First-principles data

[r²SCAN+rVV10] tetragonal Ti2TaNbCo12 (P4/mmm), neutral Nb antisite on the Ti site, 32-atom simulation cell: density of states within about 0.4 eV of the Fermi level = 0.911 states/eV per atom
[DFT-PBEsol] lautite (CuAsS) (Pnma), Pb substituting for As, 1 in 16: density of states within about 0.4 eV of the Fermi level = 0.158 states/eV per atom
[DFT (r2SCAN)] tetragonal NiHfP2 (P4/nmm), Co-on-Ni substitution, substitution level 1/8: density of states within about 0.4 eV of the Fermi level = 0.373 states/eV per atom, spin polarisation near the Fermi level = -18.72 %, net spin moment of the cell = 2.371 μB, largest spin moment on one atom = 1.307 μB
[MGGAC] orthorhombic La2Pt5Zn5 (Pmmm): density of states within about 0.4 eV of the Fermi level = 0.461 states/eV per atom
[r²SCAN+rVV10] tetragonal FeRh4ZnIn2 (P4/mmm): density of states within about 0.4 eV of the Fermi level = 0.290 states/eV per atom, spin polarisation near the Fermi level = -23.77 %, largest spin moment on one atom = 3.503 μB
[DFT (r2SCAN)] HfPd2P2 (P-3m1), neutral Hf-on-P antisite, 30-atom cell: density of states within about 0.4 eV of the Fermi level = 0.455 states/eV per atom
[SCAN] monoclinic Sc6Zn6Sn2Si (C2/m): density of states within about 0.4 eV of the Fermi level = 0.647 states/eV per atom
[DFT (r2SCAN)] monoclinic Ti3Co2Pd2As4 (Pm): density of states within about 0.4 eV of the Fermi level = 0.632 states/eV per atom
[rev-vdW-DF2] trigonal Zr6PtGe2 (P31m): density of states within about 0.4 eV of the Fermi level = 0.983 states/eV per atom
[DFT (r2SCAN)] tetragonal Hf2Ir (I4/mcm), Ag-on-Ir substitution, 25% Ag doping: density of states within about 0.4 eV of the Fermi level = 1.006 states/eV per atom
[DFT-PBEsol] tetragonal Fe2B (I4/mcm): density of states within about 0.4 eV of the Fermi level = 0.875 states/eV per atom, spin polarisation near the Fermi level = -4.53 %, largest spin moment on one atom = 1.692 μB [experiment: ordered moment = 1.9 μB (tetragonal CuAl2-type, for Fe)]
[mBEEF] orthorhombic IrWO5 (Amm2): density of states within about 0.4 eV of the Fermi level = 0.260 states/eV per atom